DFT results

Calculations on a sheet of Zr3TiS8 with HSE06 hybrid DFT yield an E_vac − E_CBM of 5.33 eV.
With PET-OMat-S (machine-learned potential), we obtain for Li2Pt [P6/mmm] a mean atomic volume of 13.5 Å³ per atom. As measured, Li2Pt (P6/mmm) has a volume of 13.46 Å³/atom (diffraction).
Calculations on monoclinic ordered MoSe₁.₇₅Te₀.₂₅ [Cm, #8] with PET-OMat-S+D3(BJ) (machine-learned potential) yield a GH of 32.75 GPa, an aggregate Young's modulus Y (VRH) of 81.85 GPa and a Voigt-Reuss-Hill Poisson ratio ν_VRH of 0.250.
Calculations on Ba2LaCu2TlO7 [Pmm2] (-0.5% uniaxial strain along [001]) with GGA-PBEsol (remark: doubtful) yield a density of states within about 0.4 eV of the Fermi energy of 0.152 states/eV per atom.
With r2SCAN meta-GGA, we obtain for tetragonal rhenium nitride tetrachloride [I4, #79] (uniaxial strain ε = +2.4% along [001]) a calculated band gap of 1.19 eV.
With GGA-PBE, we obtain for hexagonal Ti₄CP₂ [P6̄2m, #189] a calculated band gap of 0.00 eV.
With GGA-PBEsol, we obtain for tetragonal Ba₂MgCl₄I₂ [I4/mmm, #139] (under 0.5 GPa) a directional harmonic mean hole mass ⟨1/mh*⟩⁻¹ of 1.226 m₀.
With GGA-PBEsol, we obtain for tetragonal tellurium(IV) oxide [P4₂/mnm, #136] (remark: doubtful) a mean atomic volume of 14.4 Å³ per atom. In the lab, it shows a volume of 14.50 Å³/atom (diffraction).
Calculations on monoclinic ordered PbZr₀.₅Ti₀.₅O₃ [P2₁/c, #14] with GGA-PBEsol yield a directional harmonic mean hole mass ⟨1/mh*⟩⁻¹ of 0.584 m₀.
With r²SCAN+rVV10, we obtain for rhombohedral arsenious sulfide [R3̄m, #166] a mean atomic volume of 20.3 Å³ per atom. In the lab, As2S3 (P21/c) shows a volume of 23.38 Å³/atom (diffraction).
Calculations on tetragonal Ge₂Si [I4̄m2, #119] (-2% biaxial strain parallel to (110)) with rev-vdW-DF2 yield a directional harmonic mean hole mass ⟨1/mh*⟩⁻¹ of 0.102 m₀, an E(ε) − E(0) of 7.928 meV atom⁻¹ and a mean biaxial stress (tension positive) of -2.887 GPa.
Calculations on tetragonal BaReSbBi [I4/mmm, #139] with MACE-MPA-0 (machine-learned potential) yield a lowest zone-center optical phonon frequency (negative if imaginary) of -98.91 cm⁻¹.
Calculations on hexagonal aurous chloride [P6₃mc, #186] with r2SCAN meta-GGA yield a directional harmonic mean hole mass ⟨1/mh*⟩⁻¹ of 1.210 m₀.
With r2SCAN meta-GGA, we obtain for B2 YZn (-1% biaxial strain parallel to (111)) a lowest zone-center optical phonon frequency (negative if imaginary) of 146.0 cm⁻¹.
With r²SCAN+D4, we obtain for monoclinic elemental selenium [C2/m, #12] (remark: doubtful) a density of states within about 0.2 eV of the Fermi energy of 0.122 states/eV per atom.
With GGA-PBEsol, we obtain for Sb2Se5 [P21/c] a CBM effective mass of 0.42 m₀.
With GGA-PBEsol, we obtain for Zn6CN2Te [Pmn21] (+1.2% biaxial strain in the (100) plane) a calculated direct band gap of 0.700 eV.
With PBE+D3(BJ), we obtain for HfTiCl8 [P2] (remark: without LO-TO splitting) a highest optical phonon frequency at Γ of 440 cm⁻¹.
Calculations on trigonal ordered WTiSe₃.₅Te₀.₅ [P3m1, #156] with rev-vdW-DF2 yield a mean atomic volume of 21.8 Å³ per atom.
With LAK, we obtain for tetragonal SnWO₅ [I4mm, #107] a calculated band gap of 2.55 eV.
Calculations on monoclinic ordered TiSi₀.₅Ge₀.₅ [P2/m, #10] (uniaxial strain ε = -2.4% along [100]) with GGA-PBEsol yield a density of states within about 0.2 eV of the Fermi energy of 0.548 states/eV per atom, an E(ε) − E(0) of 4.750 meV atom⁻¹ and a σ_uniaxial (tensile > 0) of -4.063 GPa.
Calculations on Sn5Ge3 [Cm] (+3% uniaxial strain along [010]) with DFT-LDA yield a density of states within about 0.2 eV of the Fermi energy of 0.099 states/eV per atom.
With GGA-PBEsol, we obtain for hexagonal ZrCo₆Ge₃Si₃ [P6̄m2, #187] (under 6 GPa) a density of states within about 0.4 eV of the Fermi energy of 0.642 states/eV per atom.
With GGA-PBE, we obtain for orthorhombic MgPb₂S₂Se [Immm, #71] a mean atomic volume of 25.0 Å³ per atom.